Simulation summary

Q: What does DFT-PBEsol give for Pd5Cu (space group P-6m2)?
A: The bulk modulus is 197 GPa.

When CoAl (Pm-3m) is measured, the bulk modulus is 162 GPa.
Task: estimate the DFT-HSE06 result for β-CoAl.
Answer: bulk modulus 205 GPa

Task: estimate the MACE-MPA-0 (machine-learned potential) result for Au1 Ti1 Tl2 (space group P4/mmm, #123).
Answer: bulk modulus 69 GPa

Task: estimate the EAM (force field) result for Co8 Mo1 Ta2 W1 (space group P3m1, #156).
Answer: bulk modulus 192 GPa

Q: What does DFT-PBEsol give for Al3 Ir3 Si1 (space group R-3m, #166) (on the lattice of Co3Al3Si)?
A: The bulk modulus is 423 GPa.

Task: estimate the rVV10 result for C1 Cr1 Fe2 Sn1 (space group P4/mmm, #123) (remark: doubtful).
Answer: bulk modulus 178 GPa

Task: estimate the DFT-PBEsol result for Mo1 Ru2 Ti1 (space group P4/mmm, #123).
Answer: bulk modulus 268 GPa

Q: What does PET-OMAD-S (machine-learned potential) give for Hg4 Pb1 S3 Se2 (space group I4mm, #107)?
A: The bulk modulus is 62 GPa.

Q: What does DFT-PBEsol give for W2CoNi2Si4 (space group P3m1)?
A: The bulk modulus is 200 GPa.

Q: What does DFT-PBEsol give for Ba2 O4 Ta1 (space group I4/mmm, #139)?
A: The bulk modulus is 126 GPa.

Task: estimate the DFT-HSE06 result for Nb1 Sb1 Ti1 (space group P4/nmm, #129).
Answer: bulk modulus 154 GPa

Q: What does DFT-PBEsol give for N1 Pd1 S1 Sc1 (space group P4/mmm, #123)?
A: The bulk modulus is 162 GPa.

Q: What does SevenNet-l3i5 (machine-learned potential) give for Ba2ZrSnO6 (space group P4/mmm)?
A: The bulk modulus is 147 GPa.

Task: estimate the PET-MAD-S 1.6 (machine-learned potential) result for S1 Sn1 Sr3 (space group Pm-3m, #221).
Answer: bulk modulus 36 GPa

Q: What does r2SCAN+D3(BJ) give for F4 Xe1 (space group I4/m, #87) (at 4 GPa)?
A: The bulk modulus is 44 GPa.

Q: What does DFT-r2SCAN give for Ba2 Mn1 O6 Te1 (space group Fm-3m, #225)?
A: The bulk modulus is 131 GPa.